Cr3N in P6322
functional: r2SCAN
lowest optical phonon frequency at Γ (imaginary shown as negative): 133.9 cm^-1

Hf2ZnGa in P4/mmm
functional: PET-MAD-S 1.6 (machine-learned potential)
G_VRH: 53.88 GPa
Young's modulus E in the Hill approximation: 138.7 GPa
single-crystal elastic constant C11: 167.2 GPa
single-crystal elastic constant C12: 69.20 GPa
single-crystal elastic constant C13: 88.01 GPa
single-crystal elastic constant C33: 152.6 GPa

Cs2AgTlF6 in Fm-3m
functional: GAM
atomic volume: 20.6 Å^3/atom

YAlF6 in Fm-3m, biaxially strained by +1.5% in the (001) plane
functional: PET-OMat-S (machine-learned potential)
atomic volume: 16.5 Å^3/atom

Mo6B3C in Amm2, biaxially strained by -0.5% in the (001) plane
functional: r2SCAN
remark: doubtful: two programs disagree under PBEsol
shortest C nearest-neighbour distance: 2.058 Å

beta-cristobalite SiO2 in I-42d, uniaxially strained by +2% along [100]
functional: LDA
calculated band-gap energy: 6.61 eV
measured: unstrained SiO2 (phase not stated): band gap 9.0 eV (indirect)

Sc3Se in Cmcm
functional: r2SCAN
formation energy from the elements: -0.91 eV atom⁻¹

Ge5Si3 in Cm, +1% biaxial strain in the (010) plane
functional: PET-OMat-S (machine-learned potential)
lowest optical phonon frequency at Γ (imaginary shown as negative): 71.93 cm^-1

Zr2TiTe6 in P-3m1
functional: rVV10
electronic density of states near the Fermi level (within about 0.2 eV): 0.430 states/eV per atom
G_VRH: 19.41 GPa
Young's modulus E in the Hill approximation: 48.30 GPa
single-crystal elastic constant C11: 70.74 GPa
single-crystal elastic constant C12: 17.02 GPa
single-crystal elastic constant C13: 16.99 GPa

WMoSiGe3 in Cm
functional: r2SCAN
lowest optical phonon frequency at Γ (imaginary shown as negative): 124.8 cm^-1

TiRhPdCu in Pmmm
functional: PET-OMat-S (machine-learned potential)
formation energy from the elements: -0.55 eV atom⁻¹

TaAlCo4 in F-43m, with the lattice vectors of TaNiCo4
functional: PET-OMat-S (machine-learned potential)
lowest optical phonon frequency at Γ (imaginary shown as negative): 26.80 cm^-1

ordered AlP0.6As0.4 in R3m
functional: r2SCAN
me*: 0.32 m_e

MoSeTe in Pm
functional: HSE06+D3(BJ)
calculated band-gap energy: 1.10 eV

Ti5Sn in Cmmm
functional: r2SCAN+SOC
formation energy from the elements: -0.21 eV atom⁻¹

SrBi2O6 in P-31m, under 6 GPa pressure
functional: HSE06+BSE
Eb^exc of the direct-exciton ground state: 0.497 eV
refractive index n at 589 nm with electron-hole interaction: 2.267

LiHfRhGe in F-43m
functional: PET-MAD-S 1.6 (machine-learned potential)
longitudinal wave speed cL in a polycrystal: 4.403 km/s
vt (polycrystal): 2.035 km/s
elastic-constant Debye temperature TD: 276.8 K

CuInBi in P63mc
functional: optB88-vdW
lowest optical phonon frequency at Γ (imaginary shown as negative): 34.07 cm^-1

marcasite-type RuSb2 in Pnnm
functional: HSE06
lowest optical phonon frequency at Γ (imaginary shown as negative): 94.90 cm^-1

K2PdBr4 in I4/mmm
functional: DSH
calculated minimum vertical band gap: 4.814 eV
measured: K2PdBr4 (P4/mmm): optical gap 1.82 eV (single crystal, 8 K, optical absorption)

V3W5 in P4/mmm
functional: MACE-MPA-0 (machine-learned potential)
formation energy from the elements: -0.09 eV atom⁻¹

Ga6PAs3Sb2 in P-4m2
functional: r2SCAN
crystal density: 5.240 g/cm3
mean nearest-neighbour distance: 2.483 Å
unit cell dimension a: 4.092 Å
lattice parameter c: 17.36 Å
mean Ga-site bond distance (CN = 4): 2.508 Å

V2In2N in R-3m
functional: PBEsol
formation energy from the elements: -0.54 eV atom⁻¹

ordered YOBr0.5I0.5 in P4mm
functional: LDA
calculated minimum vertical band gap: 3.505 eV

LiTaPtHg in F-43m
functional: PET-OMat-S (machine-learned potential)
G_VRH: 44.51 GPa
Young's modulus E in the Hill approximation: 121.8 GPa
single-crystal elastic constant C11: 175.5 GPa
single-crystal elastic constant C12: 142.8 GPa
single-crystal elastic constant C44: 84.67 GPa
Poisson's ratio νH in the Hill approximation: 0.368

Sr4N2Se in Cmcm, with the lattice vectors of Ca4N2Se
functional: HSE06
calculated band-gap energy: 1.43 eV

Te2Se in R3m, biaxially strained by +1.2% in the (0001) plane
functional: PET-OMAD-S+D3(BJ) (machine-learned potential)
atomic volume: 27.3 Å^3/atom

MgIrNiGa in I-4m2
functional: HSE06
atomic volume: 13.4 Å^3/atom

SrAuO2 in C2/m
functional: HSE06
calculated band-gap energy: 2.92 eV

Li5HF4 in R-3m, (0001) biaxial strain, ε∥ = +3%, ε⊥ = 0
functional: PBEsol
remark: without LO-TO splitting
highest optical phonon frequency at Γ: 1031 cm^-1

V3Cr4W5 in Imm2
functional: r2SCAN
electronic density of states near the Fermi level (within about 0.4 eV): 0.547 states/eV per atom
highest Gamma-point phonon wavenumber of the calculated cell: 314.7 cm^-1
excess enthalpy over a mechanical mixture of Fm-3m VW3 and Fm-3m VCr3: 45.02 meV/atom

MgCuO2 in Cmme
functional: r2SCAN+D3(BJ)
atomic volume: 9.2 Å^3/atom